Computed values

Within DFT (PBEsol), a titania-II(001) slab (d_slab = 4.9 Å) is found to have an ionization potential of 7.01 eV. Experimentally, TiO2 (P42/mnm) has an ionisation energy of 7.57 eV (single crystal, (001) face, UPS work function plus XPS valence-band edge).